Mg3Sc4N6 (space group No. 166) by r²SCAN => volume 12 Å³/atom
InGa3Ge2S2 (space group P2221) by r²SCAN => volume 23 Å³/atom
Ni5O2(OH)4F2 (space group No. 10) by r2SCAN+U => volume 9 Å³/atom
Fe2Co9Ru (space group P-3m1) by r²SCAN => volume 11 Å³/atom
Na6MgCd8Al8P16 (space group No. 1) by r²SCAN => volume 21 Å³/atom
MgCl2 (space group Pnnm) by r²SCAN => volume 22 Å³/atom; vs lab value: MgCl2 (P-3m1): volume = 22.68 Å³/atom (diffraction)
Pt3Cd7 (space group No. 44) by r²SCAN => volume 22 Å³/atom
CdIn2SnN4 (space group No. 121) by r2SCAN+rVV10 => volume 15 Å³/atom
TiTa6Fe6 (space group No. 166) by r²SCAN => volume 15 Å³/atom
CuZr2O5 (space group No. 14) by r2SCAN+U+rVV10 => volume 11 Å³/atom
PbGa8Ti7O28 (space group No. 1) by HSE06 => volume 12 Å³/atom
Ba2SrTeO6 (space group R-3) by r²SCAN => volume 16 Å³/atom
DyAl3C3 (space group No. 160) by r2SCAN+rVV10 => volume 12 Å³/atom
RhPdIn2 (space group No. 225) by r2SCAN+rVV10 => volume 17 Å³/atom
Zr2AlN (space group No. 194) by r2SCAN+rVV10 => volume 16 Å³/atom
SnWO4 (space group No. 62) by r²SCAN => volume 19 Å³/atom; vs lab value: SnWO4 (Pnna): volume = 13.65 Å³/atom (diffraction)